First-principles data

Calculations on cubic PbTiO3 (space group Pm-3m) with RPBE yield a hole effective mass mh* harmonically averaged over directions of 0.410 m0. Calculations on hexagonal WZrS2Te2 (space group No. 187) with rVV10 yield a mean atomic volume of 24.5 Å3/atom. Calculations on InGaP2 (space group P3m1) with PBEsol yield a mean atomic volume of 22.9 Å3/atom. Calculations on rock-salt scandium monosulfide with r2SCAN (remark: without LO-TO splitting) yield a highest optical phonon frequency at Γ of 316 cm⁻¹. Calculations on cubic LiCuTi4S8 (space group No. 216) (+1% axial strain in the [111] direction) with GFN1-xTB (tight binding) yield a mean atomic volume of 17.4 Å3/atom. Calculations on beta-silicon nitride (space group No. 176) (under a pressure of 4 GPa, starting symmetry P63/m) with PET-MAD-S 1.6 (machine-learned potential) yield a mean atomic volume of 10.2 Å3/atom. In the lab, Si3N4 (P63/m) at ambient pressure shows a volume of 10.39 Å³/atom (150 K, diffraction). With r2SCAN, we obtain for trigonal MnNbAs2 (space group No. 164) ((0001) plane strained biaxially by +2%) a net magnetic moment μ of 0.86 Bohr magnetons per atom. With PBEsol, we obtain for orthorhombic ordered In2Sn0.5Si0.5O5 (space group No. 38) an effective mass of electrons of 0.22 m0. Calculations on trigonal Al3B5P8 (space group No. 156) (in the Al3B5As8 lattice) with r2SCAN+D3(BJ) yield a calculated band gap Eg of 0.00 eV. With LDA, we obtain for HfCrTaN3 (space group P3m1) a ΔHf of -1.40 eV atom⁻¹. With PBE, we obtain for RbCuScN2 (space group P-4m2) (+2% uniaxial strain along [100]) a mean atomic volume of 19.3 Å3/atom. Calculations on trigonal GeSi11 (space group No. 156) with HSE06 yield a calculated band gap Eg of 1.12 eV.